DFT results

Cr1 Cs2 O8 V2 in Pba2 by PBE+U → maximum local spin moment 2.060 μ_B
K2ScTlI6 in R3 by PET-MAD-S 1.6+D3(BJ) (machine-learned potential) → lowest zone-center optical phonon frequency (negative if imaginary) 15.16 cm-1
Be2 Cd3 Se3 Te2 in R3m, at 4 GPa by MS-PBEl → DOS within ~0.2 eV of EF 0.239 states/eV per atom
Ni4 Pt1 Zn1 in Cmmm, AFM, alternating (001) planes by r2SCAN meta-GGA → DOS within ~0.2 eV of EF 1.512 states/eV per atom, maximum local spin moment 0.000 μ_B
β-SnSe in Cmcm, -1% uniaxial strain along [001] by r2SCAN+rVV10 (remark: doubtful: the gap is so narrow that the bands may be inverted) → directional harmonic mean hole mass ⟨1/mh*⟩⁻¹ 0.095 mₑ; vs experiment: unstrained SnSe (orthorhombic, Pnma): hole mass 0.15 m_e (density-of-states)
MgHg3Se2Te2 in Cmmm by DFT (PBEsol) → cell volume per atom 24.9 Å3/atom
Ag2ZnSnS3Te in Cm, Cm order with 100% unlike pairs by HSE06 hybrid DFT → calculated electronic band gap 0.92 eV
Cd3 In1 in Pm-3m, +0.8% isotropic strain within the (001) plane by SevenNet-l3i5 (machine-learned potential) (remark: without LO-TO splitting) → highest-frequency Γ mode without LO–TO splitting 78 cm-1
Re1 Se1 Te1 in P-1 by mTASK → directional harmonic mean hole mass ⟨1/mh*⟩⁻¹ 0.651 mₑ
Mo1 Ru1 in Pm-3m by HSE06 hybrid DFT → net spin moment 0.80 μB per atom
Pt3RhCo6 in P3m1 by MACE-MPA-0 (machine-learned potential) (remark: without LO-TO splitting) → highest-frequency Γ mode without LO–TO splitting 262 cm-1
Nb2 S3 Te1, ultrathin sheet, uniaxial ε = -1.6% along the shortest lattice translation by mBEEF → calculated electronic band gap 0.00 eV
Ti4CuNi in P4/mmm, at 8 GPa by HSE06 hybrid DFT → DOS within ~0.2 eV of EF 0.448 states/eV per atom
Cd1 Se4 Zn3 in I-42m by HSE06 hybrid DFT → calculated electronic band gap 2.06 eV; vs experiment: Cd1 Se4 Zn3 (alloy, F-43m): band gap 2.46 eV (film, 15 K, photoluminescence)
C10H14O4Pt in P-1 by r2SCAN+rVV10 (remark: doubtful) → average electron effective mass 2.56 mₑ
Pb2 S4 Sn1 Zn1 in R-3m by DFT-LDA → DOS within ~0.2 eV of EF 0.048 states/eV per atom
Mg3Zn3S2Se4 in P3m1 by r2SCAN meta-GGA → cell volume per atom 23.3 Å3/atom
Al3 As4 In1 in Pmm2 by GFN1-xTB (tight binding) → cell volume per atom 22.6 Å3/atom
ScCr2AlO6 in R3, +0.8% uniaxial strain along [0001] by HSE06+BSE → ground-state direct-exciton binding energy 2.281 eV
Co2AgCuAl6 in P3m1, at 3 GPa by SCAN → DOS within ~0.2 eV of EF 0.334 states/eV per atom
Se1 Te1 Zn2 in R3m, R3m-ordered, unlike-pair fraction 50% by DFT (PBEsol) → E_rel (reference: R3m ordering, 25% unlike pairs) 1.773 meV/atom
Cu5O8 in F-43m by PET-OMat-S (machine-learned potential) → Hill shear modulus 30.53 GPa, VRH-averaged elastic modulus E 83.98 GPa, elastic modulus C11 131.6 GPa, elastic modulus C12 102.3 GPa, elastic modulus C44 49.70 GPa, Poisson's ratio (Voigt–Reuss–Hill average) 0.375
In4GaP5 in I-4 by DFT (PBEsol) → bulk modulus K 70 GPa
Hg3Be2Se4Te in R3m by DFT (PBEsol) → mass per unit volume 7.104 g/cc, mean NN distance 2.452 Å, length of lattice vector a 4.068 Å, lattice parameter c 52.04 Å, average of the 4 shortest interatomic distances from the Hg site 2.646 Å